Calculated properties

crystal & space group & theory & V/N [A^3/atom] & observed \\
\hline
L10 FePd & - & r2SCAN & 13.7 & - \\
cubic CaZn$_3$O$_4$ & Pm$\bar{3}$m & r2SCAN & 10.8 & - \\
tetragonal Mg$_4$Ag$_3$Tl & P4/mmm & r2SCAN & 19.5 & - \\
monoclinic Sr$_3$PaO$_6$ & P2$_1$/c & r2SCAN & 16.6 & - \\
cubic CeIn$_3$ & Pm$\bar{3}$m & r2SCAN & 25.9 & volume 25.80 Å³/atom (diffraction) \\
cubic Sc$_3$Pd$_4$In & Im$\bar{3}$m & r2SCAN & 17.7 & - \\
tetragonal ordered AgGa$_{0.5}$Al$_{0.5}$Te$_2$ & I$\bar{4}$ & r2SCAN & 30.7 & - \\
trigonal Mg$_2$Ga$_2$Se$_5$ & P$\bar{3}$m1 & r2SCAN+rVV10 & 23.2 & - \\
cubic AgCd$_2$ & Fm$\bar{3}$m & r2SCAN & 23.0 & - \\
tetragonal BeCdGe$_2$P$_4$ & I$\bar{4}$ & HSE06 & 19.9 & - \\
tetragonal In$_2$TeS$_4$ & I4/m & r2SCAN & 26.7 & - \\
tetragonal CdBe$_4$Te$_5$ & I$\bar{4}$ & r2SCAN & 24.8 & - \\
orthorhombic Sr$_2$Ga$_2$O$_5$ & Pbca & HSE06 & 14.4 & - \\
monoclinic BaV$_4$O$_8$ & C2/m & r2SCAN+U & 14.6 & - \\
tetragonal Ba$_2$SrTi$_2$O$_7$ & I4/mmm & HSE06 & 13.8 & - \\
monoclinic CuMn$_6$(P$_3$O$_{10}$)(P$_2$O$_7$)$_2$ & P2$_1$/m & r2SCANh & 12.0 & - \\